Simulation summary

In experiments on CdHgO2 (C2/m), the volume is 15.04 Å³/atom (diffraction). With optB88-vdW, we obtain for CdHgO2 [P4/mmm] a volume per atom of 14 Å³/atom.
With PET-MAD-S 1.6 (machine-learned potential), we obtain for BaZn₂AgGe [I4mm] a volume per atom of 22 Å³/atom.
With r²SCAN, we obtain for BaRhGe₃ [I4mm] a calculated energy band gap of 0.0 eV.
Calculations on B2 ruthenium aluminide [Pm-3m] with r²SCAN yield an average DOS within approximately ±0.2 eV of the Fermi level of 0.750 states/eV per atom, an average vF of 5.863 10⁵ m/s, an unscreened plasma energy averaged over polarisation directions of 8.031 eV and a ⟨ρλ⟩ (orientational average) of 5.551 10⁻¹⁶ Ω m².
Calculations on Ba₂LaTaO₆ [I4/m] with DD-r²SCANH yield a calculated energy band gap of 6.0 eV.
With MACE-MPA-0+D3(BJ) (machine-learned potential), we obtain for In₅SnBi₂SbTe [P1] a formation enthalpy of 0.0 eV/atom.
With LDA, we obtain for Zn₃STe₂ [P6₃mc] a calculated smallest direct gap of 0.282 eV.
With r²SCAN, we obtain for Ca₈AgPd₃ [P422] an average DOS within approximately ±0.4 eV of the Fermi level of 0.590 states/eV per atom.
Calculations on WVSiGe₃ [Amm2] with HSE06 yield an average DOS within approximately ±0.2 eV of the Fermi level of 0.287 states/eV per atom.
With PBEsol+D3, we obtain for CdIn2GeO6 [R-3] a direction-averaged hole mass mh (harmonic mean) of 1.721 m_e.
With PET-OMat-S (machine-learned potential), we obtain for Mg₂CuGaSe₄ [I-42m] an elastic stiffness c44 of 27.50 GPa, an isotropic Poisson ratio (VRH) of 0.319, a polycrystalline longitudinal elastic wave velocity vl of 4.375 km/s, an aggregate shear-wave velocity VS of 2.256 km/s and an elastic Debye temperature θD of 258.2 K.
With r²SCAN, we obtain for ordered Li₀.₅K₀.₅AlS₂ [I-4] an εs of 9.
Calculations on ordered Mg₀.₅Cd₀.₂₅Zn₀.₂₅S [Cm] with MACE-MPA-0 (machine-learned potential) yield a volume per atom of 23 Å³/atom.
With HSE06, we obtain for ordered MgS₀.₅Te₀.₅ [P3m1] (at 4 GPa) a calculated smallest direct gap of 2.508 eV.
Calculations on GeSiC [Imm2] (-1.5% uniaxial strain along [100]) with HSE06 yield a volume per atom of 14 Å³/atom.
With optPBE-vdW, we obtain for ScZr₂Al [P4/mmm] (remark: without LO-TO splitting) a highest phonon wavenumber at q = 0 (without LO–TO splitting) of 235 1/cm.
Calculations on ordered In₀.₇₅Ga₀.₂₅P₀.₅As₀.₅ [Amm2] with AM05 yield a calculated energy band gap of 0.0 eV.
With MS2, we obtain for Al₂Se₅ [I4/m] a calculated energy band gap of 2.0 eV.
Calculations on Rb₆ICl₅ [P-62m] with PBEsol yield a mean high-frequency relative permittivity of 2.496, a polarization-averaged long-wavelength refractive index of 1.580 and a signed birefringence (nε − nω) of 0.015.
With PET-MAD-S 1.6 (machine-learned potential), we obtain for Y₂In₂S [R-3m] (+1% biaxial strain in the (0001) plane) a lowest zone-center optical phonon frequency (negative if imaginary) of 38.56 1/cm.
Calculations on Sr3Ca3GeO8 [C2/m] (-1.5% biaxial strain in the (001) plane) with rigid-ion Morse (force field) yield an E(ε) − E(0) of 4.970 meV atom⁻¹ and a half-trace of the in-plane stress tensor (compression negative) of -3.574 GPa.
Calculations on SnGe₅ [P-4m2] with PBEsol yield a lowest zone-center optical phonon frequency (negative if imaginary) of 42.10 1/cm, a direction-averaged lattice contribution to the thermal conductivity at 300 K of 18.34 W/m·K, a basal-plane (⊥ c) lattice thermal conductivity at T = 300 K of 20.69 W/m·K, a lattice thermal conductivity parallel to c (300 K) of 13.63 W/m·K and a mean κ_lat of the monoisotopic crystal at T = 300 K of 19.68 W/m·K.
Calculations on SrSnS₂ [Cm] with r²SCAN yield a direction-averaged hole mass mh (harmonic mean) of 0.163 m_e.
With MVS, we obtain for Li₃Ga [Fm-3m] (-3.6% biaxial strain in the (110) plane, other dimensions held) an average DOS within approximately ±0.2 eV of the Fermi level of 0.350 states/eV per atom and an average vF of 8.999 10⁵ m/s.